Calculated properties

monoclinic Na2AsTe3 (space group P2_1/c, no. 14)
functional: r2SCAN+rVV10
crystallographic density Dx: 4.18 g cm⁻³
E_compound − E_competing phases: 81 meV per atom
cohesive energy: 2.64 eV per atom

tetragonal YCo2B2 (space group I4/mmm, no. 139)
functional: r2SCAN
crystallographic density Dx: 6.46 g cm⁻³
E_compound − E_competing phases: -48 meV per atom
cohesive energy: 5.72 eV per atom
N(EF): 0.30 per eV per atom

orthorhombic Rb3AuPb4 (space group Pmmn, no. 59)
functional: r2SCAN
crystallographic density Dx: 6.41 g cm⁻³
E_compound − E_competing phases: -35 meV per atom
cohesive energy: 2.48 eV per atom

LiMg2GaSe4 (space group Pmn21)
functional: r2SCAN+rVV10
bulk modulus: 45 GPa

VO2(M1) (space group P2_1/c, no. 14)
functional: r2SCAN+U
mean atomic volume: 9.9 Å3/atom
experiment: volume = 9.84 Å³/atom (diffraction)

triclinic La4In4O11 (space group P1, no. 1)
functional: r2SCAN's bands fitted to HSE06's (with spin-orbit coupling)
input bandgap (HSE06+SOC): 2.04 eV

LiNbO3-type LiTaO3
functional: r2SCAN
largest eigenvalue of κ_lat (r2SCAN, phonon BTE, T = 300 K): 8.26 W m-1 K-1

cubic Cu2HfIn (space group Fm-3m, no. 225)
functional: r2SCAN
total magnetic moment per atom: 0.00 Bohr magnetons per atom

orthorhombic Li2GeS3(100) (space group Cmc2_1, no. 36)
functional: r2SCAN
surface energy γ: 0.29 J m⁻²

orthorhombic NiPdTe (space group Pnma, no. 62)
functional: r2SCAN+rVV10
plasma frequency along the a axis: 3.13 eV
plasma energy along the b direction: 4.35 eV
c-axis plasma frequency: 3.13 eV
plasma frequency maximized over polarization directions: 4.35 eV

NaLa2OsO6 (space group P21/c)
functional: r2SCAN
crystallographic density Dx: 7.24 g cm⁻³
E_compound − E_competing phases: -37 meV per atom
cohesive energy: 6.06 eV per atom

hexagonal Ni6Ge2B (space group P-62m, no. 189)
functional: r2SCAN
ΔEf: -0.28 eV per atom